First-principles data

[PBEsol] lautite (CuAsS), (010) surface, 5.6-Å-thick slab: calculated lowest direct band-gap energy E_dir = 0.871 eV
[PBEsol] SnGeO4 (space group I41md), (110) surface, 6.9 Å film: calculated lowest direct band-gap energy E_dir = 1.850 eV
[HSE06@PBE] monoclinic HfZrS4 (space group P2/m): calculated lowest direct band-gap energy E_dir = 1.813 eV
[HSE06@PBE] PbS (lead sulfide), slab model of the (001) surface, ~12 Å thick, outermost Pb replaced by Sn: calculated lowest direct band-gap energy E_dir = 1.449 eV
[TPSS] Li2Sr2CTe (space group Pmn21), (100) surface, 8.2 Å film: calculated lowest direct band-gap energy E_dir = 0.360 eV
[optB86b-vdW] rhombohedral WSSe (space group R3m), freestanding sheet, 5 ML (remark: doubtful: the gap is so narrow that the bands may be crossed or inverted): calculated lowest direct band-gap energy E_dir = 0.258 eV [measured: WSSe (alloy, P63/mmc): optical gap = 1.77 eV (1 layer, micro-photoluminescence peak)]
[HSE06@PBE] monoclinic Ge2SSe (space group P21/m), freestanding sheet, 4 ML: calculated lowest direct band-gap energy E_dir = 1.680 eV [measured: bulk Ge2SSe (alloy, Pnma): smallest direct gap = 1.38 eV (polarised absorption and photoreflectance)]
[r2SCAN] GaAl4P5 (space group Imm2): calculated lowest direct band-gap energy E_dir = 1.945 eV